Relaxed structures from a DFT study of Mg on Si's site in ZrSiO4 (I41/amd)

They can include metastable forms and reference structures, such as a clean host or a free molecule. Learned potentials proposed many of the starting structures, and made any amorphous part.

A periodic cell (MgO64Si15Zr16, charge +2), relaxed in DD-RSH-CAM with forces of up to 0.16 eV/Å left:
96
Lattice="6.6226 -6.6226 5.988 6.6226 6.6226 5.988 -6.6226 -6.6226 5.988" pbc="T T T"
O -1.226 -1.656 2.675
O 1.192 -1.668 2.707
Si -0.03 -1.633 3.772
Zr 3.45 1.56 3.796
O 3.287 -2.883 4.16
O 3.267 -0.464 4.176
O -0.025 -2.858 4.837
O -0.068 -0.447 4.895
Zr 0.008 -4.955 5.232
Si 3.239 -1.683 5.239
O 2.123 1.642 5.633
O -4.534 -4.969 5.71
O -2.098 -4.958 5.687
O 2.097 -4.965 5.697
O 4.504 -5.015 5.666
O 4.529 1.624 5.684
O 2.048 -1.683 6.329
O 4.446 -1.624 6.299
Zr 6.504 -1.6 6.585
Si -3.302 -5.032 6.738
Si 3.323 -4.975 6.758
Zr -0.019 -1.669 6.77
Si 3.308 1.649 6.756
Zr 6.613 4.94 6.778
O 6.487 -3.578 6.897
O -0.016 -6.154 7.144
O -0.025 -3.738 7.176
O 6.634 0.466 7.165
O 6.618 2.862 7.181
O 6.828 -6.167 7.292
O -3.265 -6.2 7.848
O 3.277 0.447 7.826
O 3.302 2.86 7.814
O 3.333 -6.162 7.869
O -3.49 -3.825 7.858
O 3.332 -3.781 7.86
Mg 7.819 -3.734 8.127
Zr -3.337 -8.319 8.217
Zr 3.3 -8.295 8.233
Si -0.029 -4.956 8.216
Zr 3.284 -1.644 8.254
Si 6.621 1.652 8.26
O -1.235 -8.204 8.592
O 1.198 -8.188 8.6
O 6.439 -5.796 8.55
O 5.369 -1.617 8.648
O 7.804 -1.85 8.679
O -1.218 -1.625 8.703
O 1.188 -1.625 8.696
O 7.502 -5.193 9.314
O 1.159 -4.954 9.322
O -1.222 -4.941 9.311
O 5.411 1.648 9.332
O 7.838 1.646 9.325
Si -0.022 -8.188 9.649
Zr 3.123 -4.976 9.718
Si 6.554 -1.69 9.73
Zr 3.294 1.657 9.749
Si -0.004 -1.603 9.795
Zr 9.935 1.654 9.752
O 9.919 -2.915 10.147
O 9.905 -0.478 10.132
O 3.286 -9.483 10.155
O 3.286 -7.062 10.178
O 3.277 -2.883 10.15
O 3.281 -0.45 10.169
O -0.033 -9.411 10.669
O -0.045 -6.994 10.75
O 6.548 -2.962 10.749
O -0.01 -2.854 10.83
O 6.629 -0.489 10.802
O -0.008 -0.42 10.911
Si 3.279 -8.287 11.246
Si 3.288 -1.671 11.229
Si 9.916 -1.693 11.221
Zr -0.037 -11.46 11.28
Zr 0 -4.924 11.289
Zr 6.661 -5.004 11.413
O 4.529 -4.979 11.535
O 2.097 -4.96 11.652
O 2.074 -8.294 12.328
O 4.488 -8.309 12.342
O 2.098 -1.683 12.33
O 4.513 -1.673 12.278
O 8.702 -1.686 12.285
O 11.12 -1.662 12.309
Si 3.35 -4.963 12.684
Zr 6.605 -1.63 12.705
O 6.624 -6.153 13.212
O 6.634 -3.754 13.18
O 3.346 -6.171 13.769
O 3.359 -3.77 13.769
Zr 3.362 -8.196 14.231
Si 6.622 -4.939 14.295
O 5.394 -4.946 15.329
O 7.835 -4.931 15.344

A periodic cell (MgO64Si15Zr16, charge +1, net moment 1 μB), relaxed in DD-RSH-CAM with forces of up to 0.20 eV/Å left:
96
Lattice="6.6226 -6.6226 5.988 6.6226 6.6226 5.988 -6.6226 -6.6226 5.988" pbc="T T T"
O -1.23 -1.701 2.676
O 1.18 -1.616 2.668
Si -0.025 -1.624 3.753
Zr 3.318 1.584 3.896
O 3.276 -2.884 4.144
O 3.295 -0.479 4.197
O 0.006 -2.845 4.826
O -0.062 -0.433 4.857
Zr 0.012 -4.941 5.244
Si 3.26 -1.697 5.244
O 4.49 -4.978 5.635
O -4.551 -5.035 5.703
O 2.089 -4.953 5.689
O -2.117 -4.934 5.705
O 4.57 1.633 5.731
O 2.182 1.631 5.857
O 2.072 -1.68 6.339
O 4.467 -1.663 6.305
Zr 6.541 -1.629 6.592
Si 3.317 -4.969 6.741
Zr 6.596 4.894 6.747
Si -3.333 -5.012 6.762
Zr -0.013 -1.651 6.752
O 6.574 -3.598 6.868
Si 3.413 1.644 6.861
O 6.449 -6.179 7.147
O -0.029 -6.146 7.14
O -0.028 -3.733 7.168
O 6.645 0.442 7.175
O 6.626 2.846 7.177
O -3.306 -6.195 7.846
O 3.304 -6.166 7.839
O -3.548 -3.78 7.822
O 3.348 -3.789 7.858
O 3.391 0.432 7.907
O 3.397 2.866 7.897
Zr -3.336 -8.283 8.218
Zr 3.307 -8.288 8.241
Si -0.061 -4.949 8.223
O 5.985 -5.729 8.259
Mg 7.72 -3.833 8.264
Zr 3.299 -1.656 8.265
Si 6.637 1.636 8.258
O -1.232 -8.199 8.584
O 1.2 -8.183 8.596
O 7.801 -1.859 8.68
O -1.215 -1.636 8.679
O 1.194 -1.644 8.682
O 5.377 -1.638 8.651
O 1.156 -4.956 9.309
O -1.242 -4.931 9.313
O 7.86 1.648 9.311
O 5.445 1.648 9.355
Si -0.022 -8.189 9.641
O 7.928 -5.007 9.65
Zr 3.124 -4.98 9.718
Si 6.56 -1.669 9.734
Zr 9.947 1.659 9.718
Si -0.005 -1.619 9.768
Zr 3.32 1.649 9.793
O 9.901 -0.457 10.13
O 3.261 -9.481 10.184
O 3.307 -7.062 10.152
O 3.273 -2.886 10.152
O 9.96 -2.879 10.157
O 3.288 -0.46 10.181
O -0.035 -9.414 10.649
O -0.035 -7.007 10.752
O -0.011 -2.862 10.819
O 6.524 -2.925 10.758
O 6.639 -0.464 10.799
O -0.008 -0.438 10.869
Zr -0.033 -11.467 11.233
Si 3.286 -8.266 11.243
Si 3.284 -1.677 11.234
Si 9.921 -1.667 11.221
Zr 6.8 -4.988 11.343
Zr 0.001 -4.946 11.258
O 4.548 -4.975 11.495
O 2.114 -4.969 11.64
O 4.495 -8.304 12.329
O 2.083 -8.218 12.317
O 2.083 -1.68 12.321
O 4.503 -1.667 12.285
O 8.707 -1.687 12.285
O 11.12 -1.655 12.311
Si 3.388 -4.962 12.658
Zr 6.6 -1.633 12.698
O 6.646 -6.165 13.196
O 6.653 -3.74 13.17
O 3.371 -3.764 13.748
O 3.376 -6.166 13.755
Zr 3.35 -8.222 14.224
Si 6.649 -4.941 14.258
O 5.418 -4.946 15.299
O 7.856 -4.937 15.323

A periodic cell (MgO64Si15Zr16), relaxed in DD-RSH-CAM with forces of up to 0.16 eV/Å left:
96
Lattice="6.6226 -6.6226 5.988 6.6226 6.6226 5.988 -6.6226 -6.6226 5.988" pbc="T T T"
O -1.247 -1.781 2.733
O 1.17 -1.603 2.679
Si -0.021 -1.659 3.781
Zr 3.366 1.641 3.855
O 3.287 -2.866 4.131
O 3.319 -0.461 4.188
O 0.026 -2.881 4.841
O -0.007 -0.48 4.89
Zr 0.011 -4.958 5.241
Si 3.29 -1.677 5.239
O 4.483 -4.973 5.585
O 2.083 -4.941 5.637
O -2.144 -4.962 5.675
O 4.598 1.659 5.718
O -4.606 -5.041 5.764
O 2.187 1.634 5.857
O 2.1 -1.679 6.345
O 4.506 -1.649 6.292
Zr 6.606 -1.611 6.63
Si 3.305 -4.987 6.696
Si -3.339 -4.985 6.769
O 6.576 -3.582 6.816
Zr 0.002 -1.653 6.782
Si 3.432 1.64 6.836
Zr 6.555 4.975 6.827
O -0.003 -6.144 7.126
O 6.653 0.496 7.147
O 0.006 -3.735 7.171
O 6.638 2.903 7.178
O 6.039 -6.147 7.595
O 3.188 -6.214 7.743
O -3.313 -6.187 7.843
O -3.391 -3.764 7.829
O 3.361 -3.796 7.798
O 3.416 0.429 7.894
O 3.401 2.853 7.891
Zr -3.326 -8.274 8.218
Zr 3.291 -8.299 8.231
Si 0.022 -4.953 8.226
Mg 7.041 -4.626 8.202
Zr 3.316 -1.673 8.248
Si 6.636 1.675 8.24
O -1.227 -8.177 8.575
O 1.199 -8.19 8.578
O 5.401 -1.654 8.628
O 7.827 -1.732 8.639
O -1.204 -1.591 8.698
O 1.202 -1.6 8.717
O 5.465 -5.553 8.833
O 1.252 -4.954 9.285
O -1.158 -4.938 9.318
O 5.445 1.654 9.341
O 7.854 1.663 9.295
Si -0.014 -8.16 9.632
Zr 3.324 -5.034 9.63
O 8.014 -4.998 9.66
Si 6.607 -1.684 9.699
Zr 9.936 1.656 9.685
Si -0.008 -1.572 9.803
Zr 3.326 1.635 9.777
O 3.308 -7.103 10.122
O 3.307 -2.891 10.128
O 9.905 -0.447 10.14
O 3.25 -9.516 10.191
O 9.988 -2.864 10.16
O 3.288 -0.468 10.176
O -0.02 -9.406 10.612
O 6.553 -2.934 10.727
O 0.004 -6.993 10.751
O -0.008 -2.813 10.846
O 6.628 -0.482 10.789
O -0.031 -0.384 10.935
Zr -0.055 -11.414 11.158
Si 3.308 -8.288 11.232
Zr 0.059 -4.911 11.224
Si 3.274 -1.693 11.227
Si 9.924 -1.658 11.221
Zr 6.801 -5.014 11.296
O 4.586 -4.996 11.512
O 2.158 -4.977 11.605
O 4.52 -8.308 12.312
O 2.103 -8.226 12.295
O 2.075 -1.662 12.326
O 4.498 -1.675 12.28
O 8.698 -1.714 12.264
O 11.11 -1.663 12.331
Si 3.399 -4.975 12.647
Zr 6.603 -1.64 12.675
O 6.66 -3.734 13.138
O 6.669 -6.161 13.179
O 3.368 -3.766 13.735
O 3.378 -6.17 13.753
Zr 3.309 -8.281 14.222
Si 6.662 -4.93 14.222
O 5.428 -4.921 15.261
O 7.857 -4.933 15.307

A periodic cell (MgO64Si15Zr16, charge -1, net moment 1 μB), relaxed in DD-RSH-CAM:
96
Lattice="6.6226 -6.6226 5.988 6.6226 6.6226 5.988 -6.6226 -6.6226 5.988" pbc="T T T"
O -1.211 -1.619 2.675
O 1.223 -1.616 2.671
Si 0.008 -1.637 3.73
Zr 3.429 1.655 3.797
O 3.313 -2.847 4.169
O 3.314 -0.429 4.17
O -0.001 -2.85 4.807
O 0.045 -0.431 4.815
Zr -0.007 -4.968 5.231
Si 3.311 -1.643 5.241
O -4.488 -4.968 5.639
O 4.49 -4.967 5.645
O -2.09 -4.967 5.683
O 2.091 -4.968 5.682
O 2.115 1.655 5.703
O 4.539 1.655 5.681
O 2.103 -1.654 6.309
O 4.514 -1.629 6.309
Si -3.314 -4.968 6.746
Si 3.312 -4.968 6.75
Zr 0.01 -1.664 6.723
Zr 6.626 -1.716 6.664
Zr 6.626 5.027 6.664
Si 3.316 1.655 6.76
O 6.617 -6.277 6.917
O 6.617 -3.658 6.917
O 0.011 -6.17 7.142
O 0.011 -3.764 7.142
O 6.628 0.447 7.171
O 6.628 2.863 7.171
O -3.316 -6.171 7.827
O 3.346 -6.179 7.814
O -3.316 -3.763 7.827
O 3.346 -3.755 7.814
O 3.331 0.444 7.829
O 3.331 2.867 7.829
Zr -3.322 -8.272 8.23
Zr 3.332 -8.269 8.231
Si 0.035 -4.967 8.225
Mg 6.429 -4.968 8.184
Zr 3.332 -1.666 8.231
Si 6.619 1.655 8.238
O -1.213 -8.217 8.616
O 1.216 -8.226 8.61
O -1.213 -1.718 8.616
O 1.216 -1.709 8.61
O 5.412 -1.693 8.664
O 7.845 -1.696 8.659
O -1.183 -4.967 9.295
O 1.224 -4.967 9.304
O 5.412 1.655 9.323
O 7.816 1.655 9.337
O 7.908 -4.968 9.42
O 5.3 -4.967 9.613
Si 0.004 -8.23 9.679
Si 0.004 -1.705 9.679
Si 6.63 -1.676 9.718
Zr 3.31 1.655 9.739
Zr 3.343 -4.967 9.81
Zr 9.928 1.655 9.769
O 3.32 -9.486 10.15
O 3.32 -0.449 10.149
O 3.295 -7.074 10.161
O 3.295 -2.861 10.162
O 9.937 -2.883 10.158
O 9.936 -0.465 10.157
O 0.006 -9.462 10.683
O 0.006 -0.473 10.683
O 0.005 -7.041 10.775
O 0.005 -2.894 10.776
O 6.668 -2.882 10.803
O 6.621 -0.462 10.795
Zr 0.007 -11.59 11.236
Si 3.32 -8.281 11.225
Si 3.319 -1.653 11.225
Si 9.933 -1.669 11.229
Zr 0.029 -4.968 11.259
Zr 6.534 -4.967 11.301
O 2.085 -4.968 11.689
O 4.49 -4.968 11.817
O 2.122 -8.274 12.302
O 4.531 -8.268 12.292
O 2.122 -1.66 12.302
O 4.531 -1.666 12.292
O 8.726 -1.658 12.297
O 11.136 -1.684 12.297
Zr 6.633 -1.648 12.711
Si 3.249 -4.968 12.807
O 6.608 -6.187 13.175
O 6.607 -3.748 13.175
O 3.245 -6.184 13.86
O 3.246 -3.751 13.86
Zr 3.3 -8.286 14.218
Si 6.613 -4.967 14.242
O 5.39 -4.967 15.291
O 7.841 -4.967 15.285

A periodic cell (MgO64Si15Zr16, charge -2), relaxed in DD-RSH-CAM with forces of up to 0.14 eV/Å left:
96
Lattice="6.6226 -6.6226 5.988 6.6226 6.6226 5.988 -6.6226 -6.6226 5.988" pbc="T T T"
O -1.215 -1.63 2.673
O 1.216 -1.629 2.674
Si 0 -1.653 3.733
Zr 3.247 1.655 3.814
O 3.31 -2.863 4.17
O 3.323 -0.457 4.168
O 0.001 -2.874 4.801
O 0 -0.477 4.842
Zr -0.001 -4.968 5.237
Si 3.31 -1.657 5.241
O -4.49 -4.968 5.638
O 4.491 -4.967 5.637
O -2.093 -4.967 5.68
O 2.094 -4.968 5.679
O 4.539 1.655 5.692
O 2.122 1.655 5.787
O 2.103 -1.658 6.31
O 4.512 -1.646 6.311
Si -3.315 -4.968 6.747
Si 3.315 -4.967 6.746
Zr -0.001 -1.657 6.719
Zr 6.624 -1.72 6.666
Zr 6.624 5.031 6.667
Si 3.354 1.655 6.79
O 6.622 -6.274 6.916
O 6.623 -3.661 6.916
O 0.001 -6.17 7.145
O 0.001 -3.765 7.144
O 6.623 0.445 7.167
O 6.623 2.866 7.167
O -3.337 -6.183 7.807
O 3.338 -6.182 7.806
O -3.338 -3.752 7.807
O 3.338 -3.752 7.807
O 3.36 0.439 7.854
O 3.36 2.871 7.854
Zr -3.327 -8.264 8.231
Zr 3.328 -8.264 8.235
Si 0 -4.967 8.238
Mg 6.623 -4.968 8.233
Zr 3.327 -1.671 8.234
Si 6.623 1.655 8.231
O -1.215 -8.23 8.614
O 1.216 -8.23 8.613
O -1.216 -1.705 8.614
O 1.216 -1.705 8.613
O 5.408 -1.683 8.662
O 7.838 -1.683 8.662
O -1.21 -4.967 9.301
O 1.211 -4.967 9.301
O 5.419 1.655 9.322
O 7.827 1.655 9.323
O 5.317 -4.967 9.551
O 7.929 -4.969 9.551
Si 0.001 -8.236 9.678
Si 0 -1.699 9.677
Si 6.623 -1.659 9.722
Zr 3.314 1.655 9.749
Zr 9.932 1.655 9.745
Zr 3.377 -4.967 9.804
O 3.313 -9.487 10.158
O 3.301 -7.079 10.156
O 3.3 -2.856 10.156
O 9.945 -2.856 10.156
O 3.313 -0.448 10.158
O 9.933 -0.448 10.158
O 0 -9.469 10.68
O 0 -0.467 10.68
O 0 -7.051 10.776
O 0 -2.883 10.776
O 6.624 -2.837 10.829
O 6.623 -0.438 10.789
Zr 0.001 -11.59 11.237
Si 3.313 -8.28 11.227
Zr 0.001 -4.967 11.229
Zr 6.622 -4.968 11.22
Si 3.313 -1.655 11.228
Si 9.933 -1.655 11.228
O 2.084 -4.968 11.68
O 4.502 -4.968 11.776
O 2.112 -8.267 12.298
O 4.52 -8.281 12.298
O 2.111 -1.666 12.298
O 4.521 -1.654 12.297
O 8.726 -1.654 12.299
O 11.134 -1.667 12.299
Zr 6.622 -1.655 12.705
Si 3.269 -4.967 12.779
O 6.624 -6.195 13.169
O 6.624 -3.74 13.169
O 3.263 -6.184 13.842
O 3.264 -3.751 13.842
Zr 3.296 -8.293 14.221
Si 6.623 -4.968 14.222
O 5.396 -4.967 15.276
O 7.85 -4.967 15.275

A periodic cell (MgO64Si15Zr16, charge -1, net moment 1 μB), relaxed in DD-RSH-CAM with forces of up to 0.24 eV/Å left:
96
Lattice="6.6226 -6.6226 5.988 6.6226 6.6226 5.988 -6.6226 -6.6226 5.988" pbc="T T T"
O -1.203 -1.654 2.653
O 1.205 -1.654 2.654
Si 0.001 -1.657 3.734
Zr 3.252 1.652 3.816
O 3.325 -2.876 4.176
O 3.315 -0.467 4.165
O 0.001 -2.879 4.799
O 0.001 -0.481 4.839
Zr 0.001 -4.961 5.249
Si 3.309 -1.664 5.243
O -4.538 -5.015 5.667
O -2.117 -4.963 5.672
O 2.119 -4.963 5.671
O 4.54 -5.015 5.667
O 4.55 1.65 5.693
O 2.128 1.651 5.785
O 2.104 -1.665 6.319
O 4.517 -1.641 6.307
Si -3.33 -4.974 6.749
Si 3.332 -4.974 6.749
Zr 0.001 -1.654 6.73
Zr 6.624 -1.687 6.661
Zr 6.624 4.845 6.684
Si 3.36 1.652 6.789
O 6.623 -3.64 6.854
O 6.623 -6.258 7.046
O 0.001 -6.16 7.132
O 0.001 -3.756 7.146
O 6.623 0.433 7.164
O 6.623 2.837 7.17
O -3.348 -6.187 7.811
O 3.349 -6.187 7.811
O -3.349 -3.755 7.805
O 3.351 -3.756 7.805
O 3.363 0.441 7.859
O 3.373 2.869 7.853
Zr -3.318 -8.266 8.236
Zr 3.32 -8.266 8.236
Si 0.001 -4.963 8.231
Zr 3.322 -1.674 8.238
Si 6.624 1.621 8.244
Mg 6.623 -4.776 8.283
O -1.216 -8.213 8.596
O 1.217 -8.213 8.596
O -1.212 -1.675 8.639
O 1.213 -1.676 8.639
O 5.411 -1.69 8.655
O 7.836 -1.69 8.655
O -1.208 -4.972 9.298
O 1.209 -4.972 9.298
O 5.42 1.645 9.325
O 7.827 1.645 9.326
Si 0.001 -8.216 9.649
O 5.313 -4.959 9.554
O 7.934 -4.959 9.554
Si 0.001 -1.661 9.707
Si 6.623 -1.654 9.719
Zr 3.321 1.644 9.746
Zr 9.926 1.644 9.745
Zr 3.372 -4.971 9.805
O 3.299 -9.499 10.163
O 3.31 -7.09 10.153
O 3.284 -2.859 10.16
O 9.963 -2.859 10.16
O 3.313 -0.448 10.158
O 9.934 -0.449 10.158
O 0.001 -9.457 10.638
O 0 -7.052 10.768
O 0.001 -2.883 10.788
O 6.623 -2.835 10.822
O 0.001 -0.459 10.764
O 6.624 -0.434 10.787
Zr 0.001 -11.501 11.158
Si 3.315 -8.287 11.231
Zr 0.001 -4.998 11.195
Zr 6.623 -4.975 11.225
Si 3.3 -1.655 11.227
Si 9.947 -1.655 11.227
O 2.075 -4.973 11.681
O 4.496 -4.971 11.774
O 2.108 -8.263 12.295
O 4.52 -8.288 12.306
O 2.085 -1.656 12.297
O 4.503 -1.659 12.3
O 8.744 -1.66 12.3
O 11.162 -1.656 12.297
Zr 6.623 -1.647 12.685
Si 3.265 -4.971 12.777
O 6.624 -6.188 13.16
O 6.624 -3.729 13.156
O 3.261 -6.182 13.847
O 3.251 -3.753 13.841
Zr 3.302 -8.297 14.225
Si 6.624 -4.957 14.199
O 5.405 -4.95 15.268
O 7.842 -4.95 15.268

A periodic cell (MgO64Si15Zr16, charge +4), relaxed in DD-RSH-CAM with forces of up to 0.35 eV/Å left:
96
Lattice="6.6226 -6.6226 5.988 6.6226 6.6226 5.988 -6.6226 -6.6226 5.988" pbc="T T T"
O -1.226 -1.638 2.673
O 1.157 -1.623 2.666
Si -0.036 -1.645 3.779
Zr 3.532 1.61 3.806
O 3.252 -2.869 4.16
O 3.229 -0.438 4.179
O -0.028 -2.849 4.848
O -0.035 -0.373 4.809
Zr 0.02 -4.982 5.227
Si 3.192 -1.66 5.234
O -2.097 -5.035 5.64
O 2.114 1.657 5.587
O 2.097 -4.972 5.71
O 4.499 -5.029 5.655
O 4.544 1.623 5.694
O -4.589 -4.865 5.916
O 2.017 -1.671 6.338
O 4.405 -1.624 6.3
Zr 6.394 -1.586 6.62
Si 3.292 1.646 6.733
Si -3.221 -5.069 6.759
Si 3.326 -4.974 6.767
Zr -0.023 -1.682 6.786
Zr 6.587 4.784 6.762
O 6.403 -3.678 6.887
O -0.011 -6.155 7.126
O -0.035 -3.739 7.179
O 6.651 0.418 7.168
O 6.622 2.805 7.173
Mg 8.151 -3.53 7.432
O 6.74 -6.039 7.461
O 3.265 0.447 7.813
O 3.291 2.85 7.805
O -3.3 -6.207 7.884
O 3.394 -6.155 7.891
O -3.265 -3.836 7.882
O 3.339 -3.779 7.866
Zr -3.326 -8.324 8.223
Zr 3.278 -8.298 8.249
Si 0 -4.963 8.206
Zr 3.262 -1.654 8.273
Si 6.629 1.6 8.262
O -1.242 -8.193 8.598
O 1.187 -8.194 8.613
O 6.467 -5.749 8.591
O 7.825 -1.941 8.648
O 5.383 -1.649 8.641
O -1.195 -1.599 8.732
O 1.19 -1.625 8.719
O 7.204 -4.88 9.1
O -1.166 -4.978 9.331
O 1.182 -4.973 9.311
O 5.415 1.626 9.312
O 7.835 1.635 9.331
Si -0.034 -8.188 9.656
Zr 3.118 -4.976 9.741
Si 6.594 -1.753 9.712
Zr 3.338 1.647 9.703
Si 0.012 -1.593 9.827
Zr 9.908 1.66 9.758
O 3.317 -9.515 10.155
O 3.237 -7.086 10.209
O 3.274 -2.878 10.161
O 9.966 -2.895 10.167
O 9.91 -0.465 10.156
O 3.25 -0.436 10.178
O -0.074 -9.412 10.684
O -0.05 -7.016 10.782
O 6.547 -2.973 10.799
O -0.01 -2.873 10.836
O 6.663 -0.518 10.768
O -0.006 -0.426 10.97
Zr -0.091 -11.433 11.165
Si 3.276 -1.663 11.238
Si 9.926 -1.681 11.246
Si 3.28 -8.325 11.257
Zr 0.021 -4.969 11.265
Zr 6.631 -4.962 11.501
O 4.52 -4.982 11.554
O 2.089 -4.964 11.662
O 2.064 -8.472 12.346
O 4.492 -8.268 12.348
O 2.075 -1.676 12.337
O 4.499 -1.657 12.29
O 8.713 -1.675 12.308
O 11.132 -1.667 12.33
Si 3.337 -4.969 12.699
Zr 6.601 -1.618 12.693
O 6.633 -6.155 13.23
O 6.641 -3.753 13.218
O 3.322 -6.178 13.78
O 3.344 -3.777 13.784
Zr 3.415 -8.179 14.291
Si 6.637 -4.948 14.312
O 5.39 -4.948 15.32
O 7.836 -4.939 15.382

A periodic cell (MgO64Si15Zr16, charge +4), relaxed in DD-RSH-CAM with forces of up to 0.38 eV/Å left:
96
Lattice="6.6226 -6.6226 5.988 6.6226 6.6226 5.988 -6.6226 -6.6226 5.988" pbc="T T T"
O 1.177 -1.651 2.686
O -1.227 -1.646 2.681
Si -0.028 -1.638 3.775
Zr 3.506 1.602 3.8
O 3.289 -2.877 4.182
O 3.241 -0.443 4.18
O -0.03 -0.388 4.825
O -0.033 -2.844 4.855
Si 3.227 -1.658 5.243
Zr 0.019 -4.981 5.251
O -2.116 -5.026 5.647
O 2.125 1.652 5.592
O 4.507 -5.061 5.652
O 2.102 -4.968 5.715
O 4.547 1.625 5.694
O -4.62 -4.854 5.92
O 2.043 -1.686 6.34
O 4.436 -1.57 6.314
Zr 6.427 -1.42 6.691
Si 3.3 1.648 6.738
Si -3.245 -5.063 6.763
Si 3.333 -4.988 6.768
O 6.304 -3.556 6.811
Zr -0.02 -1.679 6.756
Zr 6.599 4.864 6.777
O -0.012 -6.174 7.154
O -0.037 -3.756 7.168
O 6.665 0.51 7.194
O 6.621 2.872 7.177
O 6.711 -6.121 7.289
Mg 8.08 -3.57 7.496
O 3.275 0.451 7.821
O 3.294 2.853 7.811
O -3.277 -6.208 7.882
O 3.362 -6.163 7.895
O -3.308 -3.831 7.883
O 3.387 -3.786 7.862
Zr -3.323 -8.323 8.238
Si -0.007 -4.969 8.214
Zr 3.283 -8.296 8.258
Zr 3.262 -1.653 8.268
Si 6.633 1.7 8.284
O 6.44 -5.812 8.486
O 7.794 -1.913 8.634
O -1.23 -8.258 8.655
O 1.189 -8.249 8.66
O 1.196 -1.653 8.693
O -1.199 -1.624 8.706
O 5.386 -1.611 8.652
O 7.204 -4.879 8.999
O -1.174 -4.964 9.339
O 1.178 -4.954 9.32
O 5.417 1.665 9.328
O 7.837 1.681 9.348
Si -0.022 -8.251 9.72
Zr 3.126 -4.981 9.739
Si 6.589 -1.733 9.737
Zr 3.34 1.653 9.705
Si 0.012 -1.634 9.786
Zr 9.907 1.662 9.76
O 3.3 -9.518 10.168
O 3.23 -7.087 10.217
O 3.287 -2.874 10.16
O 9.951 -2.891 10.168
O 9.898 -0.465 10.153
O 3.255 -0.433 10.182
O -0.03 -9.482 10.779
O -0.039 -7.028 10.803
O 6.551 -2.961 10.799
O -0.007 -2.869 10.834
O 6.664 -0.504 10.789
O 0.005 -0.444 10.9
Zr -0.082 -11.591 11.128
Si 3.287 -1.661 11.245
Si 3.259 -8.327 11.266
Zr 0.017 -4.916 11.26
Si 9.92 -1.678 11.25
Zr 6.647 -4.971 11.432
O 4.521 -4.984 11.549
O 2.091 -4.955 11.662
O 4.476 -8.281 12.349
O 2.084 -1.668 12.337
O 4.509 -1.658 12.304
O 8.711 -1.675 12.322
O 11.135 -1.652 12.324
O 2.043 -8.458 12.366
Si 3.342 -4.967 12.699
Zr 6.605 -1.636 12.731
O 6.638 -6.169 13.194
O 6.644 -3.77 13.19
O 3.313 -6.178 13.779
O 3.354 -3.78 13.791
Zr 3.407 -8.185 14.286
Si 6.64 -4.967 14.273
O 5.406 -4.986 15.308
O 7.827 -4.974 15.364
